Computed values

r2SCAN+rVV10 run on SiTiN₂O in No. 107 finished: ΔH_f = -1.81 eV atom⁻¹
PET-OMAD-S (machine-learned potential) run on rock-salt ScN in Fm-3m finished: longitudinal wave velocity of the polycrystalline aggregate = 9.687 km s⁻¹, S-wave velocity of the polycrystalline material = 6.107 km s⁻¹, elastic-constant Debye temperature T_D = 896.1 K; vs experiment: Debye temperature 721 K
HSE06 run on IrRhCdGa in No. 216 finished: mean atomic volume = 14.9 Å^3/atom
PBEsol run on CdAg in No. 166 finished: basal-plane resistivity due to electron-phonon scattering at room temperature = 4.101 uOhm cm, phonon-limited resistivity along the c axis at room temperature = 3.875 uOhm cm, electron-phonon coupling constant λ = 0.269, mean free path l_e of conduction electrons at room temperature = 23.90 nm; vs experiment: CdAg (Pm-3m): resistivity 6.6 μΩ cm (298 K)
HSE06 run on Ti₃Li in No. 123 finished: mean atomic volume = 18.3 Å^3/atom
rev-vdW-DF2 run on Sb₂S₂Te in No. 160 finished: direction-averaged hole mass m_h (harmonic mean) = 0.241 m0, G_Hill = 23.48 GPa, Hill-averaged Young's modulus = 58.45 GPa, energy per atom referenced to the R3̄m structure = -68.45 meV atom⁻¹, Poisson's ratio (Voigt–Reuss–Hill average) = 0.245
PBEsol run on In2AlGaB2N6 in P1 finished: mean atomic volume = 11.1 Å^3/atom
PBEsol run on IrNiGeSi in No. 31 finished: elastic-constant Debye temperature T_D = 412.8 K
r2SCAN+D3(BJ) run on black P in Cmce, +4.5% shear strain between [100] and [001] (remark: without LO-TO splitting) finished: highest-frequency Γ mode without LO–TO splitting = 486 1/cm; vs experiment: unstrained P (orthorhombic A17 black phosphorus, Cmce): highest zone-centre phonon 467 cm⁻¹ (Raman)
r2SCAN run on In₂PAs in No. 156 finished: ΔH_f = -0.37 eV atom⁻¹
HSE06 run on CsSr₂SbO in No. 123 finished: mean atomic volume = 30.5 Å^3/atom
PET-MAD-S 1.6 (machine-learned potential) run on Nb2Mo2CN3 in P3m1 finished: mean atomic volume = 10.6 Å^3/atom
r2SCAN0 run on CsAuS in Cmcm finished: computed minimum direct energy gap = 3.889 eV
PBEsol run on GeSi₇ in No. 156, at the lattice parameters of SnSi₇ finished: computed band gap E_g = 0.39 eV
B1WC run on Ca₂MgPAs in No. 36 finished: computed minimum direct energy gap = 2.368 eV
r2SCAN run on Zr₂Ti₂GeSi in No. 99, +2% equibiaxial strain in (001), other strain components zero finished: average DOS within approximately ±0.2 eV of the Fermi level = 0.844 states/eV per atom, energy relative to the unstrained structure = 13.37 meV atom⁻¹, ⟨σ_∥⟩ (tension positive) = 5.698 GPa
LDA run on Ba₄N₂HI in No. 166 finished: ΔH_f = -1.06 eV atom⁻¹
r2SCAN run on W2IrNi in Pmm2 finished: electron-phonon coupling constant λ = 0.393, mean free path l_e of conduction electrons at room temperature = 6.019 nm
evGW0@r2SCAN run on MgZnCdHgSe₄ in No. 82 finished: computed minimum direct energy gap = 1.942 eV
PET-MAD-S 1.6 (machine-learned potential) run on In₂Al₅As₅Sb₂ in No. 160 finished: c44 = 26.54 GPa, Poisson's ratio (Voigt–Reuss–Hill average) = 0.278, H_V (empirical estimate) = 4.619 GPa, longitudinal wave velocity of the polycrystalline aggregate = 4.736 km s⁻¹, S-wave velocity of the polycrystalline material = 2.624 km s⁻¹, elastic-constant Debye temperature T_D = 292.9 K
PBEsol run on GaBPSb in I212121 finished: minimum optical phonon frequency ω_min at the Γ point (imaginary modes negative) = 89.27 1/cm
r2SCAN run on Fe₆InSi in No. 123 (remark: doubtful: it relaxed to a cell whose proportions differ from the given one's by over 8%) finished: bulk modulus K = 156 GPa
r2SCAN run on Sr₂MgN₆C₆O₆ in No. 148 finished: theoretical density = 3.365 g cm⁻³, average nearest-neighbour interatomic distance = 1.478 angstrom, unit-cell edge length a = 6.796 angstrom, lattice parameter c = 16.72 angstrom, mean interatomic distance between strontium and its 9 nearest neighbouring atoms = 2.737 angstrom
r2SCAN run on CdIn2SiO6 in R3 finished: mean atomic volume = 11.4 Å^3/atom